MS-PBEl gives In5PAs4 (R-3m) (remark: doubtful: it includes the strain energy of another functional's geometry) a formation energy of -0.02 eV atom⁻¹.
r2SCAN meta-GGA gives VS3 (Cmcm) (on the lattice of NbS3) a maximum site-projected spin moment of 1.177 Bohr magnetons.
DFT (PBEsol) gives pyrite-type palladium diselenide (at 4 GPa) a volume per atom of 18.7 Å³ per atom. As measured, PdSe2 (Pbca) at ambient pressure has a volume of 21.20 Å³/atom (diffraction).
MACE-MPA-0 (machine-learned potential) predicts that ruthenium dioxide (RuO<sub>2</sub>) (C2/m, No. 12) (+0.5% biaxial strain in the (001) plane) has an elastic strain energy of 0.358 meV/atom and an average of the two in-plane principal stresses (tension taken as positive) of 0.989 GPa.
RPA@r2SCAN predicts that NbCo<sub>2</sub>Ag (P4/mmm, No. 123) (P4/mmm order with 67% unlike pairs) has a ΔE relative to the Fm-3m configuration of 34.13 meV/atom.
HSE06 hybrid DFT predicts that AuTaBr<sub>6</sub> (R-3, No. 148) (at 2 GPa) has a unit-cell parameter a of 6.505 Å, a lattice parameter c of 17.94 Å, a ρ of 6.497 g/cm^3, a mean NN distance of 2.541 Å, a smallest first-neighbour distance of tantalum of 2.502 Å and a longest Ta bond length in the first coordination shell of 2.502 Å.
DD-r2SCANH predicts that C<sub>3</sub>I<sub>3</sub>N<sub>3</sub> (R-3c, No. 167) (at 4.5 GPa) has a calculated smallest direct gap of 3.699 eV.
PBEsol+DMFT predicts that Ir<sub>8</sub>Ni (I4/mmm, No. 139) (at 5 GPa) has a largest persistent d-electron local moment in the paramagnet of 0.117 Bohr magnetons, a largest instantaneous d-shell magnetic moment of 1.068 Bohr magnetons and a mass enhancement factor of 1.058.
PET-OMat-S+D3(BJ) (machine-learned potential) predicts that C<sub>6</sub>H<sub>4</sub>ClNO<sub>2</sub> (P1, No. 1) (remark: without LO-TO splitting) has a highest Γ-point phonon frequency of 3163 cm⁻¹.
DFT (PBEsol) gives NaSeO<sub>4</sub> (P-1, No. 2) a formation energy of -0.97 eV atom⁻¹.
r2SCAN meta-GGA predicts that Ag5Cu3 (P2/m) (+1.6% biaxial strain in the (001) plane) has a volume per atom of 15.3 Å³ per atom.
r2SCAN meta-GGA predicts that ErFeC<sub>2</sub> (Amm2, No. 38) (remark: doubtful) has a volume per atom of 12.1 Å³ per atom.
HSE06 hybrid DFT gives PtNi<sub>7</sub> (P-6m2, No. 187) (on the lattice of CoNi7) a net magnetization of 0.73 μB/atom.
r2SCAN meta-GGA gives Ag3HfH7 (Fmm2) an effective mass of electrons of 0.43 m_0.
DFT (PBEsol) predicts that LaPtSbO<sub>6</sub> (P312, No. 149) (-0.8% biaxial strain in the (10-10) plane) has a volume per atom of 13.7 Å³ per atom.
HSE06 hybrid DFT gives Tl2WBr6 (Fm-3m) a density of states N(E) averaged over approximately E<sub>F</sub> ± 0.2 eV of 1.057 states/eV per atom.
HSE06 hybrid DFT gives Cd3Hg2S5 (Imm2) (+1.5% biaxial strain in the (001) plane, other dimensions held) a mean NN distance of 2.580 Å, a smallest first-neighbour distance of sulfur of 2.577 Å and a longest S bond length in the first coordination shell of 2.591 Å.
HSE06 hybrid DFT gives Mg<sub>2</sub>Zn<sub>4</sub>SSe<sub>5</sub> (Cm, No. 8) a calculated smallest direct gap of 2.803 eV.
r2SCAN meta-GGA predicts that MgLuCu<sub>2</sub> (Fm-3m, No. 225) has an elastic stiffness constant C<sub>44</sub> of 36.66 GPa, a Poisson's ratio ν<sub>H</sub> in the Hill approximation of 0.326, a longitudinal wave speed c<sub>L</sub> in a polycrystal of 3.969 km/s, a polycrystalline shear wave velocity of 2.017 km/s and a Debye temperature (elastic) of 260.9 K.
SCAN+rVV10 predicts that YNi<sub>4</sub>Cd (F-43m, No. 216) (+1% biaxial strain in the (001) plane) has a density of states N(E) averaged over approximately E<sub>F</sub> ± 0.2 eV of 0.656 states/eV per atom.
DFT (PBEsol) predicts that Ga<sub>4</sub>SnSb<sub>2</sub>Se (I-42m, No. 121) has a formation energy of -0.15 eV atom⁻¹.
r2SCAN meta-GGA gives MnFeF<sub>6</sub> (R-3, No. 148) (remark: not the ground state) a calculated energy gap of 0.00 eV.
DFT (PBEsol) gives TlIn4I5 (R-3m) a Hill-averaged shear modulus G<sub>H</sub> of 7.29 GPa, a VRH Young's modulus of 19.26 GPa, an elastic stiffness constant C<sub>11</sub> of 27.97 GPa, an elastic stiffness constant C<sub>12</sub> of 9.75 GPa and an elastic stiffness constant C<sub>13</sub> of 16.16 GPa.
HSE06 hybrid DFT predicts that ReFe2Si3 (Cmmm) (on the lattice of MnFe2Si3) has a net magnetization of 0.81 μB/atom.
r2SCAN+rVV10 predicts that SnSSe (Ima2, No. 46) has a formation energy of -0.39 eV atom⁻¹.
DFT-LDA predicts that MgSc<sub>3</sub>Au<sub>2</sub> (P4/mmm, No. 123) has a density of states N(E) averaged over approximately E<sub>F</sub> ± 0.2 eV of 0.970 states/eV per atom.
HSE06 hybrid DFT gives IrNi<sub>4</sub>Ag (P3m1, No. 156) a calculated energy gap of 0.00 eV.
DFT (PBEsol) predicts that Ag12In3Bi (Im-3m) (-3.6% uniaxial strain along [001]) has a volume per atom of 18.2 Å³ per atom.
vdW-DF2 gives CaGe<sub>2</sub>O<sub>5</sub> (P-1, No. 2) (remark: doubtful: it includes the strain energy of another functional's geometry) a formation energy of -2.14 eV atom⁻¹.
HSE06 hybrid DFT predicts that Pd2Sn (Cmc21) has a formation energy of -0.68 eV atom⁻¹.
r2SCAN meta-GGA gives MoWSi<sub>2</sub>C<sub>4</sub> (P3m1, No. 156) a volume per atom of 11.5 Å³ per atom.
CHGNet 0.3.0 (machine-learned potential) predicts that AgZnTaO4 (I-4) has a volume per atom of 17.2 Å³ per atom.